C8H20F6N4O6PRh2 (P-1): calculated and measured properties

Volume: calculated: r2SCAN+rVV10 9.42 Å³/atom | expt.: 9.82 Å³/atom (118 K, diffraction)